{"compound": "RbTlO2", "space_group": "R-3m, #166", "method": "PBEsol", "density [g/cm³]": 8.051, "mean distance to the nearest neighbour [Å]": 2.454, "lattice constant a [Å]": 3.480, "lattice constant c [Å]": 18.98, "mean distance from the Rb site to its 6 nearest neighbours [Å]": 2.824, "measured": "a = 3.458, c = 19.14 Å (CsCl2I type)"}
{"compound": "BaSr2Nb3O9", "space_group": "P4/mmm", "method": "PBEsol", "density [g/cm³]": 6.190, "mean distance to the nearest neighbour [Å]": 2.177, "lattice constant a [Å]": 4.037, "lattice constant c [Å]": 12.11, "mean distance from the Nb site to its 6 nearest neighbours [Å]": 2.018}
{"compound": "KBiZr2O6", "space_group": "Amm2, #38", "method": "PBE", "density [g/cm³]": 5.895, "mean distance to the nearest neighbour [Å]": 2.153, "lattice constant a [Å]": 8.371, "lattice constant b [Å]": 5.863, "lattice constant c [Å]": 6.044, "mean distance from the Bi site to its first shell of neighbours [Å]": 2.165}
{"compound": "Y4MnFe3Si4", "space_group": "P-4m2, #115", "method": "PBEsol", "density [g/cm³]": 5.534, "mean distance to the nearest neighbour [Å]": 2.518, "lattice constant a [Å]": 3.960, "lattice constant c [Å]": 13.21, "mean distance from the Y site to its first shell of neighbours [Å]": 2.933}
{"compound": "Sr2HfZrO6", "space_group": "P4/mmm", "method": "PBEsol", "density [g/cm³]": 6.447, "mean distance to the nearest neighbour [Å]": 2.223, "lattice constant a [Å]": 5.819, "lattice constant c [Å]": 4.114, "mean distance from the Zr site to its 6 nearest neighbours [Å]": 2.064}
{"compound": "ordered Cd0.5Zn0.5Te", "space_group": "P-4m2, #115", "method": "PBEsol", "density [g/cm³]": 5.853, "mean distance to the nearest neighbour [Å]": 2.678, "lattice constant a [Å]": 4.417, "lattice constant c [Å]": 6.297, "mean distance from the Cd site to its 4 nearest neighbours [Å]": 2.785}
{"compound": "NbTe2", "space_group": "R3m", "method": "rev-vdW-DF2", "density [g/cm³]": 7.276, "mean distance to the nearest neighbour [Å]": 2.803, "lattice constant a [Å]": 3.666, "lattice constant c [Å]": 20.48, "mean distance from the Nb site to its 6 nearest neighbours [Å]": 2.804, "measured": "NbTe2 (C2/m): density 7.6 g/cm³"}
{"compound": "Ga2AuBi3", "space_group": "P6/mmm, #191", "method": "PBEsol", "density [g/cm³]": 10.75, "mean distance to the nearest neighbour [Å]": 2.907, "lattice constant a [Å]": 5.436, "lattice constant c [Å]": 5.814, "mean distance from the Au site to its 8 nearest neighbours [Å]": 3.081}
{"compound": "Cs2ZnSeSO6", "space_group": "R-3m, #166", "system": "R-3m chemical order, 100% hetero-pairs", "method": "PBEsol", "density [g/cm³]": 4.821, "mean distance to the nearest neighbour [Å]": 1.942, "lattice constant a [Å]": 5.534, "lattice constant c [Å]": 41.94}
{"compound": "NbCu", "space_group": "R-3m, #166", "method": "PBEsol", "density [g/cm³]": 8.762, "mean distance to the nearest neighbour [Å]": 2.720, "lattice constant a [Å]": 2.720, "lattice constant c [Å]": 13.88, "mean distance from the Nb site to its 12 nearest neighbours [Å]": 2.758}
{"compound": "Cs2PbGeI6", "space_group": "Fm-3m", "method": "PBEsol", "density [g/cm³]": 4.924, "mean distance to the nearest neighbour [Å]": 3.210, "lattice constant a [Å]": 12.08, "mean distance from the I site to its 2 nearest neighbours [Å]": 3.020}
{"compound": "B4N3As", "space_group": "Pmm2", "method": "PBEsol", "density [g/cm³]": 4.407, "mean distance to the nearest neighbour [Å]": 1.647, "lattice constant a [Å]": 2.748, "lattice constant b [Å]": 5.637, "lattice constant c [Å]": 3.897, "mean distance from the As site to its 4 nearest neighbours [Å]": 1.937}
{"compound": "WGe", "space_group": "P-6m2", "method": "PBEsol", "density [g/cm³]": 13.63, "mean distance to the nearest neighbour [Å]": 2.563, "lattice constant a [Å]": 3.173, "lattice constant c [Å]": 3.584, "mean distance from the Ge site to its 6 nearest neighbours [Å]": 2.563}
{"compound": "Cs2LiLuCl6", "space_group": "R-3m, #166", "method": "r²SCAN", "density [g/cm³]": 3.808, "mean distance to the nearest neighbour [Å]": 2.777, "lattice constant a [Å]": 7.386, "lattice constant c [Å]": 36.57, "mean distance from the Lu site to its 6 nearest neighbours [Å]": 2.580}
{"compound": "wurtzite cadmium(II) sulfide", "method": "PBEsol", "density [g/cm³]": 4.832, "mean distance to the nearest neighbour [Å]": 2.525, "lattice constant a [Å]": 4.130, "lattice constant c [Å]": 6.721, "shortest distance from Cd to another atom [Å]": 2.525, "measured": "density 4.826 g/cm³ (hexagonal, single crystal, 298 K), a = 4.136, c = 6.714 Å"}
{"compound": "diamond-cubic Ge", "space_group": "Fd-3m", "method": "PBEsol", "remark": "doubtful", "density [g/cm³]": 5.247, "measured": "density 5.3267 g/cm³ (diamond, 300 K)"}